Simulation summary

α-GeS / optB88-vdW / min. optical phonon freq. at Γ (imag. as negative) 42.27 cm-1
HfTeH2 (R3m) / TM / mean atomic volume 13 Å^3/atom
K3Lu3Se4S2 (C2/m) / optB88-vdW (remark: doubtful: it includes the strain energy of another functional's geometry) / energy of mixing ΔE_mix (reference states: KLuSe2 and KLuS2, both in space group P-3m1) 5.045 meV/atom
TiPtCu4 (F-43m), +1.5% shear strain between [110] and [001] / EAM (force field) / min. optical phonon freq. at Γ (imag. as negative) 46.43 cm-1
Fe3PdB2 (Fmm2) / DFT-PBEsol (remark: without LO-TO splitting) / highest optical phonon frequency at Γ 520 cm-1
Nb2PdSi2 (Immm), -1.5% uniaxial strain along [100] / hybrid DFT (HSE06) / calculated energy band gap 0.0 eV
Mo4Sn3PbO16 (R3) / hybrid DFT (HSE06) / formation enthalpy -1.7 eV per atom
tetragonal TiNbAu (P4/nmm) / DFT (r2SCAN) / c-axis resistivity–mean free path product 16.84 10⁻¹⁶ Ω m²
rhombohedral TaW2N3 (R32) / DFT-PBEsol / stiffness matrix element C33 779.1 GPa / stiffness matrix element C44 163.7 GPa / polarization-averaged intraband plasma energy 6.684 eV / in-plane Drude plasma frequency 6.533 eV / intraband plasma energy for polarisation parallel to the c axis 6.977 eV / ρ_0λ averaged over transport directions 7.143 10⁻¹⁶ Ω m²
trigonal Cs2ZrF6 (P-3m1) / DFT (r2SCAN) / mean atomic volume 20 Å^3/atom; vs experiment: volume 19.81 Å³/atom (diffraction)
tetragonal B2NP (P-4m2), at a pressure of 6 GPa / DD-RSH-CAM / calculated lowest direct bandgap 2.178 eV
rhombohedral MgSiO3 (R3c), at a pressure of 1.5 GPa / M06 / calculated energy band gap 8.6 eV; vs experiment: MgSiO3 (enstatite, Pbca) at ambient pressure: band gap 8.8 eV (300 K, normal-incidence specular reflectance)